{"formula": "Br2 P1 Y2", "sg": "R-3m", "xc": "r2SCAN+rVV10", "volume [Å³/atom]": 26.9}
{"formula": "Cs2Cu2SnS4", "sg": "Fddd", "xc": "DFT-r2SCAN", "volume [Å³/atom]": 29.9}
{"formula": "Rh1 Si3 Tb2", "sg": "P6/mmm", "xc": "DFT-r2SCAN", "volume [Å³/atom]": 19.2}
{"formula": "C4 Cd1 N4 Se4 Zn1", "sg": "I-4", "xc": "DFT-r2SCAN", "volume [Å³/atom]": 22.1, "experiment": "volume = 21.24 Å³/atom (291 K, diffraction)"}
{"formula": "C2 Na13 P2 Y3", "sg": "P4/mmm", "xc": "DFT-r2SCAN", "volume [Å³/atom]": 31.6}
{"formula": "Hf1 Ni1 Sb1", "sg": "Pnma", "xc": "DFT-PBE", "volume [Å³/atom]": 17.8}
{"formula": "F4 Na3 O2 V1", "sg": "P1", "xc": "r2SCAN+rVV10", "volume [Å³/atom]": 12.3}
{"formula": "F1 H1 O1 Zn1", "sg": "Cc", "xc": "DFT-r2SCAN", "volume [Å³/atom]": 12.9, "experiment": "F1 H1 O1 Zn1 (Pnma): volume = 9.38 Å³/atom (diffraction)"}
{"formula": "Ru4 Th1 Y1", "sg": "F-43m", "xc": "DFT-r2SCAN", "volume [Å³/atom]": 18.1}
{"formula": "Ba1 Cd1 O7 P2", "sg": "P-1", "xc": "r2SCAN+rVV10", "volume [Å³/atom]": 13.3, "experiment": "volume = 13.45 Å³/atom (diffraction)"}
{"formula": "wurtzite GeSi", "sg": "P6_3mc", "xc": "DFT-HSE06", "volume [Å³/atom]": 21.4}
{"formula": "L12 YPt3", "sg": "Pm-3m", "xc": "DFT-r2SCAN", "volume [Å³/atom]": 17.2, "experiment": "volume = 16.84 Å³/atom (diffraction)"}